Simulation summary

* tBuOH adsorbed on amorphous HfO2 with 6.7 OH per nm², coverage 0.84 per nm², intact: r2SCAN+rVV10 (remark: one small patch, and a learned potential made the glass) Bader net charge on the adsorbed molecule or its fragments 0.03 e, adsorbate-induced shift of the vacuum level -0.42 eV
* amorphous Si<sub>3</sub>N<sub>4</sub> with surface densities of 4.3 NH<sub>2</sub> and 4.3 NH per nm², reaction BuSH → SBu* + H* (by S-H scission, opening one of the surface's Si-N bonds; BuSH = butanethiol), 1.16 nm² cell: optB88-vdW//r2SCAN+rVV10 (remark: not checked against measurements; its edge-sharing tetrahedra may be unusually reactive; one patch of a glass that a learned potential made; the slab has a lower form) energy of the adsorbed products relative to the separated reactants -0.85 eV
* gas-phase reaction SiI3CH3 → CH3 + SiI3: r2SCAN-D4//PBE0-D3(BJ) (remark: not checked against measurements) molar enthalpy of reaction at 298 K 320.2 kJ mol⁻¹
* the gas-phase dissociative electron attachment e⁻ + Sn(acac) → Sn⁻ + acac, acac: acetylacetonato: r2SCAN-D4//ωB97X-D3(BJ) (remark: not checked against measurements) reaction threshold energy from thermochemistry at 0 K 2.26 eV
* substitutional Ag on the Ni site 0.7 Å below the Ni-terminated δ-Ni<sub>2</sub>Si(100) surface, axes b < a < c, Ag relaxes off the site: BEEF-vdW on rescaled rev-vdW-DF2 geometries (remark: the same calculation in rev-vdW-DF2 missed its lab check on pure metals; the clean slab may be magnetic) incorporation energy of Ag in place of Ni with respect to crystalline Ag and ferromagnetic crystalline Ni 0.74 eV
* a stack of MoS2, WS2 and WS2 (bottom to top) in AbA BaB AcA stacking, sites lettered from the bottom, anions in capitals, strained to a common lattice: r2SCAN+rVV10 (remark: not checked against measurements) interlayer electron transfer from layer 1 up to layer 2 -1.00 ×10¹² cm⁻², interlayer electron transfer from layer 2 up to layer 3 1.73 ×10¹² cm⁻²
* gas-phase dissociation AlH2(nBu)⁻ → AlH2⁻ + nBu: ωB97M-V//ωB97X-D3(BJ) (remark: not checked against measurements) energy change on dissociation at 0 K 2.40 eV
* C15 HfNi<sub>2</sub> (Fd-3m, No. 227): r²SCAN length of lattice vector a 6.864 Å; vs experiment: a = 6.906 Å (diffraction)